Mg2PbMnO6 [R3], In on the Mg site (InMg) (site 1 of 2), site fraction 1/8 by DFT-r2SCAN -> lattice parameter a 5.227 Å, length of lattice vector c 13.99 Å, ⟨d⟩ from the doped site to its 6 NNs 2.151 Å, relative change in mean atomic volume 2.678 %
Hf2Zr5TaON7 [P1], middle dopant pair by DFT-r2SCAN -> lattice parameter a 6.272 Å, unit-cell edge length b 6.337 Å, length of lattice vector c 9.970 Å, closest separation of the O atom pair 3.150 Å
Hf3RhCu2Al3 [P31m] by DFT-r2SCAN -> lattice parameter a 6.477 Å, length of lattice vector c 4.051 Å
MgRh3B [Amm2] by DFT-r2SCAN -> lattice parameter a 2.889 Å, unit-cell edge length b 5.601 Å, length of lattice vector c 8.164 Å
SrFe2OSe2 [Pmmn], Na on the Sr site (NaSr), site fraction 1/4 by DFT-r2SCAN (remark: not the ground state) -> lattice parameter a 3.918 Å, unit-cell edge length b 9.578 Å, length of lattice vector c 6.654 Å, ⟨d⟩ from the doped site to its 2 NNs 2.440 Å, relative change in mean atomic volume 0.284 %
SrTeF6 [C2/m] by DFT-PBEsol -> lattice parameter a 10.87 Å, unit-cell edge length b 6.318 Å, length of lattice vector c 6.293 Å, density ρ 3.092 g/cm^3, average nearest-neighbor distance ⟨dNN⟩ 2.110 Å, β (conventional cell) 125.1 degrees
MgZn4Te5 [I-4m2] by DFT-r2SCAN -> lattice parameter a 4.362 Å, length of lattice vector c 31.08 Å
YZrB4 [P6/mmm] by DFT-r2SCAN -> lattice parameter a 3.219 Å, length of lattice vector c 7.450 Å
Y2ScZn [P4mm] by DFT-r2SCAN -> lattice parameter a 3.467 Å, length of lattice vector c 8.650 Å, density ρ 4.601 g/cm^3, average nearest-neighbor distance ⟨dNN⟩ 3.073 Å, minimum nearest-neighbour distance 2.852 Å
V2Co2Au [P4/mbm] by DFT-PBEsol -> lattice parameter a 6.789 Å, length of lattice vector c 2.693 Å, density ρ 11.15 g/cm^3, average nearest-neighbor distance ⟨dNN⟩ 2.444 Å, minimum nearest-neighbour distance 2.388 Å
3R delafossite YCuO2, Ga on the Cu site (GaCu), site fraction 1/13 by DFT-HSE06 -> lattice parameter a 3.533 Å, length of lattice vector c 17.06 Å, ⟨d⟩ from the doped site to its 2 NNs 1.932 Å, relative change in mean atomic volume 0.150 %
thortveitite-type In2Si2O7, Nb on the Si site (NbSi), 12.5% Nb doping by DFT-r2SCAN -> lattice parameter a 6.665 Å, unit-cell edge length b 8.736 Å, length of lattice vector c 4.798 Å, ⟨d⟩ from the doped site to its 4 NNs 1.856 Å, relative change in mean atomic volume 3.466 %
ZnTeMoO6 [P2_12_12], Ta on the Mo site (TaMo), site fraction 1/4 by r2SCAN+D3(BJ) -> lattice parameter a 5.013 Å, unit-cell edge length b 5.185 Å, length of lattice vector c 8.858 Å, ⟨d⟩ from the doped site to its 4 NNs 1.871 Å, relative change in mean atomic volume -1.098 %
UCoGa5 [P4/mmm] by DFT-PBEsol -> lattice parameter a 4.178 Å, length of lattice vector c 6.595 Å; vs measured: a = 4.236, c = 6.728 Å (HoCoGa5 type, diffraction)
InAl5N3P3 [P3m1], C on the N site (CN) (site 1 of 3), site fraction 1/12 by DFT-PBEsol -> lattice parameter a 3.515 Å, length of lattice vector c 17.42 Å, ⟨d⟩ from the doped site to its 4 NNs 2.038 Å, relative change in mean atomic volume 0.046 %
2H-BaNiO3 [P63/mmc], Br substituting for O, 2.78% Br by DFT-HSE06 -> lattice parameter a 5.699 Å, length of lattice vector c 4.818 Å, ⟨d⟩ from the doped site to its 2 NNs 2.423 Å, relative change in mean atomic volume 2.643 %
HfSb [P2_13], Ti on the Hf site (TiHf), site fraction 1/16 by DFT-r2SCAN -> lattice parameter a 5.599 Å, ⟨d⟩ from the doped site to its 13 NNs 3.185 Å, relative change in mean atomic volume -0.605 %
RhPtNiGa [F-43m] by DFT-r2SCAN -> lattice parameter a 5.976 Å
Fe3Si [Fm-3m], Pd substituting for Fe (next to 8 Fe), 4.17% Pd by DFT-PBEsol -> lattice parameter a 5.557 Å, ⟨d⟩ from the doped site to its 8 NNs 2.454 Å, relative change in mean atomic volume 1.536 %
Hf2Zn2Ga [P4/mbm] by DFT-r2SCAN -> lattice parameter a 6.441 Å, length of lattice vector c 4.151 Å, density ρ 10.75 g/cm^3, average nearest-neighbor distance ⟨dNN⟩ 2.569 Å, minimum nearest-neighbour distance 2.404 Å
W2CoNi4Cu [P4/mmm] by DFT-PBEsol -> lattice parameter a 3.600 Å, length of lattice vector c 7.232 Å, density ρ 12.84 g/cm^3, average nearest-neighbor distance ⟨dNN⟩ 2.543 Å, avg. distance from W to its 12 NNs 2.549 Å
SrCaIr2Si2 [P4mm], Ni on the Ir site (NiIr), site fraction 1/8 by DFT-r2SCAN -> lattice parameter a 4.054 Å, length of lattice vector c 8.039 Å, ⟨d⟩ from the doped site to its 4 NNs 2.382 Å, relative change in mean atomic volume -0.364 %
BaMgF4 [Cmc2_1] by DFT-HSE06 -> lattice parameter a 4.114 Å, unit-cell edge length b 14.71 Å, length of lattice vector c 5.860 Å; vs measured: a = 4.126, b = 14.518, c = 5.821 Å (orthorhombic BaZnF4 type, single crystal, Cmc21 setting, single-crystal diffraction data from literature, on the paper's own axes)
Zn2Ga3Al6 [R-3m] by DFT-r2SCAN -> lattice parameter a 2.839 Å, length of lattice vector c 75.64 Å
MgCd3Te4 [Pm] by DFT-r2SCAN -> lattice parameter a 7.562 Å, unit-cell edge length b 4.620 Å, length of lattice vector c 7.992 Å
NbAu2 [I4/mmm] by DFT-r2SCAN -> lattice parameter a 2.911 Å, length of lattice vector c 12.35 Å, density ρ 15.45 g/cm^3, average nearest-neighbor distance ⟨dNN⟩ 2.874 Å, minimum nearest-neighbour distance 2.874 Å
ScPd5Te [P4/mmm], I on the Te site (ITe), site fraction 1/4 by DFT-r2SCAN -> lattice parameter a 4.053 Å, length of lattice vector c 7.509 Å, ⟨d⟩ from the doped site to its 8 NNs 2.763 Å, relative change in mean atomic volume 1.059 %
CoPtNi2 [P4/mmm], Fe on the Ni site (FeNi), 6.25% Fe doping by DFT-PBEsol -> lattice parameter a 3.608 Å, length of lattice vector c 3.607 Å, ⟨d⟩ from the doped site to its 12 NNs 2.552 Å, relative change in mean atomic volume 0.249 %
HfZrTiPd2Ni2As4 [Pm], C on the As site (CAs) (8-fold site), site fraction 1/16 by DFT-r2SCAN -> lattice parameter a 6.446 Å, unit-cell edge length b 3.778 Å, length of lattice vector c 7.349 Å, ⟨d⟩ from the doped site to its 8 NNs 2.392 Å, relative change in mean atomic volume -1.425 %
HfTaSe3Te [P3m1] by r2SCAN+D3(BJ) -> lattice parameter a 3.670 Å, length of lattice vector c 12.77 Å
Nb5PdSe8 [Pm], two widely spaced dopants by DFT-r2SCAN -> lattice parameter a 10.11 Å, unit-cell edge length b 7.086 Å, length of lattice vector c 10.06 Å, closest separation of the Pd atom pair 4.277 Å
Fe3Co4Al [P4/mmm] by DFT-r2SCAN -> lattice parameter a 4.013 Å, length of lattice vector c 5.682 Å